DFT results

We ran PET-OMAD-S (machine-learned potential) on rhombohedral In5PAs4 (#160) (+2.25% shear, axes [11-20] and [1-100]) and found that its energy difference ΔE with respect to the unstrained lattice is 1.315 meV/atom and its shear stress component is 0.664 GPa.
When delta-TiH2 (#225) (-0.75% equibiaxial strain in (110)) is calculated with PET-OMat-S (machine-learned potential), the mean atomic volume is 7.2 Å³ per atom. Experimentally, unstrained TiH2 (Fm-3m) has a volume of 7.42 Å³/atom (diffraction).